Q: What does r2SCAN+U+rVV10 give for Co6Ta2Mo2O17 [R32]?
A: The density is 5.98 g/cm³ and the energy above competing phases is 51 meV/atom.

Q: What does r2SCAN meta-GGA give for the (120) surface plane of monoclinic HZO [No. 7]?
A: The surface energy is 1.56 J/m².

Q: What does r2SCAN+rVV10 give for tetragonal La4Pd2HfTe8 [No. 82]?
A: The bulk modulus is 57 GPa.

Task: estimate the r2SCAN+U result for triclinic La19Ni11O40 [No. 1].
Answer: volume 13.5 Å³ per atom

Task: estimate the r2SCAN meta-GGA result for triclinic GdBiV5O14(PO4) [No. 1].
Answer: shear modulus 20 GPa and Young's modulus 49 GPa

Task: estimate the HSE06 hybrid DFT result for monoclinic Li2Sn3O7 [No. 5].
Answer: calculated band gap 3.52 eV

Task: estimate the HSE06 hybrid DFT result for VMoO5 [P4/n].
Answer: calculated band gap 3.06 eV
When it is measured, the band gap is 1.6 eV (photoacoustic spectroscopy).

Q: What does r2SCAN meta-GGA give for orthorhombic CaLaGe3 [No. 63]?
A: The density is 5.45 g/cm³, the energy above competing phases is 29 meV/atom, the cohesive energy is 4.27 eV/atom and the states at Fermi level is 0.50 per eV per atom.

Q: What does HSE06 hybrid DFT give for monoclinic MnGaO3 [No. 12]?
A: The energy of formation is -1.91 eV per atom.

Q: What does r2SCAN+rVV10 give for trigonal Cs2ScZr5N8 [No. 164]?
A: The volume is 14.5 Å³ per atom.

Task: estimate the r2SCAN meta-GGA result for monoclinic Ti7SnNb4O26 [No. 10].
Answer: calculated band gap 2.80 eV

Task: estimate the r2SCAN meta-GGA result for monoclinic Zr5Ge3O16 [No. 5].
Answer: volume 10.8 Å³ per atom

Task: estimate the r2SCAN+rVV10 result for orthorhombic Na2AgAs [No. 63].
Answer: shear modulus 20 GPa and Young's modulus 50 GPa

Task: estimate the r2SCAN+rVV10 result for monoclinic CsSc25Hf5Se32S16 [No. 10].
Answer: net moment 0.00 μB per atom

Task: estimate the r2SCAN meta-GGA result for monoclinic YHfNbO6 [No. 13].
Answer: energy of formation -3.54 eV per atom

Q: What does r2SCAN meta-GGA give for cubic KBaScWO6 [No. 216]?
A: The shear modulus is 99 GPa and the Young's modulus is 247 GPa.